First-principles data

| compound | space group | case | method | remark | computed band gap Eg [eV] | observed |
|---|---|---|---|---|---|---|
| Cu2SrSb2(110) slab | P4/nmm, #129 | 6.8-Å-thick slab | r2SCAN+SOC | - | 0.0 | bulk Cu2SrSb2 (P4/nmm): band gap = 0 eV (a metal, no gap) |
| Fe2CoNi | P4/mmm | (110) surface, 8.2 Å film | AM05 | - | 0.0 | - |
| Zr2Hf2P4I3Cl | - | nanosheet | HSE06@PBE | doubtful: the step to a band edge, which was taken from another method's bands, may not hold here | 1.9 | - |
| ordered Ga0.5Al0.5As(100) slab | C2, #5 | 14.2-Å-thick slab | PBE | - | 0.9 | - |
| VTiZrN3(11-20) slab | P3m1, #156 | 9.1-Å-thick slab | r2SCAN | doubtful: so small a gap may close between the k-points | 0.0 | - |
| BeSiCS | - | nanosheet | HSE03 | - | 1.0 | - |
| Al3In3P3SbAs2 | Pm, #6 | - | HSEsol | - | 0.6 | - |
| Na6SbBi(11-20) slab | P-6m2, #187 | 13.6-Å-thick slab | r2SCAN | - | 0.4 | - |